compound; space group; system; theory; remark; net magnetic moment μ [μ_B/atom]; experiment
intermetallic MnMo₇; P4/mmm; +0.8% biaxial strain in the (100) plane; DFT-r2SCAN; -; 0.27; -
Pr₂Fe₂O₃Se₂; I4/mmm; -; HISS; -; 1.33; -
AgMn₂GaSe₄ (silver manganese gallium selenide); I4̄2m; on the lattice of AgZn2GaSe4; mTASK; -; 1.25; -
Sc₂TiGe (scandium titanium germanide); Cmcm; -; DFT-PBEsol; doubtful: it relaxed to a cell whose proportions differ from the given one's by over 8%; 0.31; -
MnB₄ (manganese boride); Immm; +0.5% biaxial strain in the (001) plane; OFR2; -; 0.12; -
UIr₃B₂ (uranium iridium boride); P6/mmm; +1.5% uniaxial strain along [0001]; DFT-PBEsol; -; 0.31; -
MoAgCl₆ (molybdenum silver chloride); R3̄; +2% uniaxial strain along [1-100]; BEEF-vdW; -; 0.12; -
Sn₂V₂SSe₇; P3m1; on the lattice of Ti2V2SSe7; r2SCAN+D3(BJ); -; 0.17; -
intermetallic TaRuCoGa; F4̄3m; -; SOGGA; -; 0.24; -
FeCo2Ga; Fm-3m; at 4.5 GPa; BEEF-vdW; -; 1.25; FeCo2Ga (Fm-3m) at ambient pressure: saturation moment per atom 1.29 μB
FeCoPtNi; Pmmm; -; DFT-PBEsol; -; 1.39; Fe0.25Co0.25Ni0.25Pt0.25 (alloy, Fm-3m): saturation moment per atom 1.456 μB (50 K, isothermal magnetization curve)
intermetallic Hf₆TiMnPd₄; I4mm; -; mBEEF; "not the ground state; doubtful"; 0.17; -
cubic Laves phase YCo₂; Fd3̄m; -; DFT-HSE06; -; 0.63; YCo2 (amorphous): saturation moment per atom 1.07 μB (approximate, moment per Co atom)
Rb₃ReH₆ (rubidium rhenium hydride); Fm3̄m; -; r2SCAN+SOC; -; 0.20; -
HfCrRuAl; F-43m; +2.4% biaxial strain in the (111) plane; DFT-PBEsol; doubtful: the k-mesh, or the interpolation on it, may be too coarse; 0.75; -
CrMnO2F2; Cmmm; -; MS-PBEl; -; 1.17; -